r2SCAN+rVV10 gives CuPd2WTe4 (P-42m) a heat of formation of -0.1 eV/atom.
r2SCAN+rVV10 predicts that NaBa₂BiTe (P4/nmm) has a D_calc of 5.35 g/cm³, a formation energy with respect to competing phases of 34 meV/atom and a cohesion energy of 3.52 eV/atom.
DFT (r2SCAN) predicts that tetragonal strontium molybdate has a cell volume per atom of 15 Å3/atom. Experimentally, it has a volume of 14.64 Å³/atom (298 K, diffraction).
DFT (r2SCAN) gives MgCd₂O₃ (P3̄m1) a shear elastic modulus of 66 GPa and a Young's modulus of elasticity of 172 GPa.
r2SCAN+rVV10 gives Al2SnS4 (I4) a shear elastic modulus of 25 GPa and a Young's modulus of elasticity of 59 GPa.
r2SCAN+rVV10 predicts that GaBS₂ (P6₃mc) has a barrier height for layer gliding of 1.33 meV/Å² and an energy barrier for interlayer sliding at the more resistant gap if two exist of 1.33 meV/Å².
DFT (r2SCAN) gives the (10-2) surface of chopinite Mg3(PO4)2 (P21/c) a γ_surf of 0.8 J m⁻².
DFT (r2SCAN) gives CuMoS₃ (Pmc2₁) a D_calc of 3.91 g/cm³, a formation energy with respect to competing phases of 150 meV/atom and a cohesion energy of 4.23 eV/atom.
r2SCAN+rVV10 predicts that La₄Pd₂ThTe₈ (P2) has a heat of formation of -1.6 eV/atom.
hybrid DFT (HSE06) predicts that YWN3 (C2/c) has a magnetic moment of 0.0 μ_B/atom.
r2SCAN+rVV10 predicts that TlGa₂(BO₃)₃ (P6̄2c) has a conduction-band density of states effective mass of 0.84 m_e, a hole density-of-states effective mass of 10.61 m_e, a closest approach in energy of the next band to the lowest conduction band in the vicinity of the CBM of 0.00 eV, an effective electron mass mn* in the direction of lowest mass of 0.55 m_e, a largest principal value of the conduction-band effective mass tensor of 2.51 m_e and a magnitude of the exchange splitting of the conduction band edge of 0.00 eV.
G₀W₀@r2SCAN (with r2SCAN's spin-orbit coupling added) gives NaZnAs (P4/nmm) a computed lowest direct energy gap at the G0W0 level including spin–orbit interaction of 1.39 eV and a computed Eg,dir − Eg (G0W0+SOC) of 0.00 eV.
DFT (r2SCAN) predicts that TaNb₂C₂ (R3̄m) has a bulk modulus B of 264 GPa.
DFT (r2SCAN) gives Ti₈C₇ (Fm3̄m) a bulk modulus B of 238 GPa.
DFT (r2SCAN) gives VAl₄ (C2/m) a cell volume per atom of 15 Å3/atom.
DFT (r2SCAN) gives MgSi₂B₁₂ (Imma) a heat of formation of -0.1 eV/atom.
r2SCAN+U gives TiV₂MoO₁₀ (P4) a computed bandgap of the Li-filled structure of 1.33 eV.
DFT (r2SCAN) gives CoNi2 (Cmcm) a shear elastic modulus of 89 GPa and a Young's modulus of elasticity of 235 GPa.
DFT (r2SCAN) gives Ra2HfTiO6 (Fm-3m) a cell volume per atom of 14 Å3/atom.
r2SCAN+rVV10 predicts that a neutral Zn vacancy in Cd2Zn2Te3Se (C2) has a net magnetic moment of the vacancy supercell relative to the pristine supercell of 0.86 Bohr magnetons.
DFT (r2SCAN) gives LaBi₂O₄Cl (P4/mmm) a D_calc of 7.62 g/cm³, a formation energy with respect to competing phases of -34 meV/atom and a cohesion energy of 4.82 eV/atom.
DFT (r2SCAN) gives the (0001) surface plane of KB₄CN₃ (P6̄m2) (remark: perhaps lowered by a distortion) a γ_surf of 0.6 J m⁻².
DFT (r2SCAN) gives In2Cr3O12 (P21/c) a bulk modulus B of 23 GPa.
DFT (r2SCAN) gives CuAl3PN5 (C2221) a bulk modulus B of 220 GPa.
r2SCAN+U gives La₁₅Cu₁₆GaO₄₈ (Cm) a magnetic moment of 0.0 μ_B/atom.
DFT (r2SCAN) gives tongbaite (chrome carbide) a magnetic moment of 0.0 μ_B/atom.
DFT (r2SCAN) predicts that Mn₃Rh₄Pd₂In₂Sn (Pmmn) has a highest magnetic moment on any atom of 4.10 Bohr magnetons, a net magnetization of 0.87 T, a magnitude of the spin polarisation P at the Fermi energy of 14 % and a min(E_non-FM) − EFM of 7 meV per magnetic atom.
DFT (r2SCAN) gives Heusler Co₂TaGa a cell volume per atom of 13 Å3/atom. When it is measured, the volume is 12.99 Å³/atom (diffraction).
DFT (r2SCAN) gives BiInSn6Te8 (P42/mmc) a cell volume per atom of 32 Å3/atom.
DFT (r2SCAN) gives the (112̄1) surface plane of gadolinium diboride (P6/mmm) an E_vac − EF of 2.5 eV.
DFT (r2SCAN) gives the (101̄2) surface plane of SrBeSi (P6₃/mmc) a γ_surf of 1.0 J m⁻².
r2SCAN+rVV10 gives Ba₂MgO₃ (Immm) a computed band gap of 1.9 eV.